DFT results

crystal & symmetry & system & functional & remark & result & measured \\
\hline
AgCd2GaTe4 & I-42m, no. 121 & - & GGA-PBEsol & - & bulk modulus K 45 GPa & - \\
La2ZnCu3 & Pmm2, no. 25 & - & r²SCAN & - & mean atomic volume 21 A^3/atom & - \\
BaSrBi2O2S3 & Cm, no. 8 & - & r²SCAN & - & lowest zone-centre optic mode frequency (negative when imaginary) 45.57 cm⁻¹ & - \\
kesterite-type Cu2ZnSnS4 & - & +3% strain along the [001] axis, no transverse cell relaxation & GGA-PBEsol & without LO-TO splitting & ω_max(Γ) 325 cm⁻¹ & unstrained Cu2ZnSnS4 (I-4): highest zone-centre phonon 352 cm⁻¹ (single crystal, polarised Raman scattering) \\
LaAlTe2 & Pm, no. 6 & -3.6% strain applied along the [001] axis & evGW@r2SCAN & - & calculated minimum direct band gap 0.871 eV & - \\
LaScF6 & Fm-3m & - & SevenNet-l3i5 (machine-learned potential) & - & lowest zone-centre optic mode frequency (negative when imaginary) -52.73 cm⁻¹ & - \\
β-BaHfP2O8 & - & - & GGA-PBEsol & - & bulk modulus K 72 GPa & - \\
PtPd2Mg & P4/mmm, no. 123 & - & HSE & - & density of electronic states g(E) within roughly 0.2 eV on either side of the Fermi level 0.577 states/eV per atom; average Fermi velocity 5.584 10⁵ m/s & - \\
CaTiCu2Ge & I-4m2, no. 119 & - & PET-OMat-S (machine-learned potential) & - & mean atomic volume 18 A^3/atom & - \\
CaS & P63/mmc & - & r²SCAN & - & unit-cell parameter a 3.964 angstrom; unit cell dimension c 6.907 angstrom; mass density 2.549 g/cc; nearest-neighbor distance averaged over all atoms 2.867 angstrom; shortest S–X distance (X in the first shell) 2.867 angstrom; longest S bond length in the first coordination shell 2.867 angstrom & CaS (oldhamite, Fm-3m): density 2.58 g/cm³ (specific gravity) \\
TaTiCo4Al4 & Cmmm, no. 65 & - & GGA-PBEsol & - & density of electronic states g(E) within roughly 0.4 eV on either side of the Fermi level 0.821 states/eV per atom; DOS spin polarization near EF -35.77 %; G_VRH 79.45 GPa; E_VRH 205.7 GPa; highest Γ-point phonon frequency of the simulation cell 361.2 cm⁻¹; largest local magnetic moment (spin contribution) 1.374 Bohr magnetons & - \\
Cd3HgZn2TeSe5 & Cm & - & Stillinger-Weber (force field) & - & G_VRH 28.31 GPa; E_VRH 72.96 GPa; highest Γ-point phonon frequency of the simulation cell 303.4 cm⁻¹; enthalpy of mixing ΔH_mix from the Cm end members Cd3HgZn2Te6 and Cd3HgZn2Se6 0.209 meV per atom; νH 0.288; longitudinal wave velocity of the polycrystalline aggregate 3.953 km s⁻¹ & - \\